Simulation summary

compound, space group, system, functional, remark, top zone-centre optical mode [cm-1], expt.
BSe, Fmm2, -, PBEsol+D3(BJ), without LO-TO splitting, 1021, -
CsYHgBr6, No. 149, -, r2SCAN+D3(BJ), without LO-TO splitting, 199, -
HfNbCN, No. 187, -, PET-MAD-S 1.6 (machine-learned potential), without LO-TO splitting, 712, -
Nb4W, No. 87, +0.75% biaxial strain in the (001) plane, MACE-MPA-0 (machine-learned potential), without LO-TO splitting, 219, -
trirutile-type MgBi2O6, -, +2% uniaxial strain along [001], PET-OMat-S+D3(BJ) (machine-learned potential), without LO-TO splitting, 636, -
Sn2GeSi9, No. 156, -, GFN1-xTB (tight binding), without LO-TO splitting, 454, -
ordered AlP0.25As0.75, No. 6, -, r2SCAN, without LO-TO splitting, 412, -
B1 cadmium oxide, -, -, r2SCAN, without LO-TO splitting, 270, "highest zone-centre phonon 262 cm⁻¹ (rocksalt, infrared measurements)"
LiZrSe2, No. 164, -, HSEsol, without LO-TO splitting, 338, -
CrNi5, No. 65, -, HSE06, doubtful; without LO-TO splitting, 305, -
CaNiC2, Amm2, -, r2SCAN, without LO-TO splitting, 1533, -
AlBAs2, No. 115, -0.5% biaxial strain in the (001) plane, r2SCAN, without LO-TO splitting, 616, -